Calculated properties

lithium perchlorate (LiClO4) (Pnma)
functional: r2SCAN0
formation energy per atom: -0.6 eV per atom
lab value: formation enthalpy -381 kJ/mol (298.15 K, evaluated thermochemical table)

TbPd3Au4 (P-42m)
functional: r²SCAN
formation energy per atom: -0.5 eV per atom

Fe4Ni5As5 (I-4)
functional: r²SCAN
formation energy per atom: -0.2 eV per atom

LuPtGa (P-62m)
functional: r²SCAN
formation energy per atom: -1.2 eV per atom

Ca2Ir2Ge (C2/c)
functional: r²SCAN
formation energy per atom: -0.7 eV per atom

Cs3Pb2F9 (R3m)
functional: r2SCAN+rVV10
formation energy per atom: -2.7 eV per atom

Ho3Cu4Ge4 (Immm)
functional: r²SCAN
formation energy per atom: -0.7 eV per atom

KWSbO6 (Cmc21)
functional: r²SCAN
formation energy per atom: -2.0 eV per atom

Er2AlSi2 (Immm)
functional: r²SCAN
formation energy per atom: -0.8 eV per atom

Hf5FeTe2 (I4/mcm)
functional: r2SCAN+rVV10
formation energy per atom: -0.4 eV per atom

BaInSn (P3m1)
functional: r²SCAN
formation energy per atom: -0.7 eV per atom

Na2TlGaS4 (I-4)
functional: r²SCAN
formation energy per atom: -0.9 eV per atom

V2NiH6 (Immm)
functional: r²SCAN
formation energy per atom: -0.2 eV per atom

CsHf2Se6 (Immm)
functional: r2SCAN+rVV10
formation energy per atom: -1.3 eV per atom

MnTaF6 (P-1)
functional: r2SCAN+U
formation energy per atom: -3.2 eV per atom

RbRhF3 (Pm-3m)
functional: r²SCAN
formation energy per atom: -2.1 eV per atom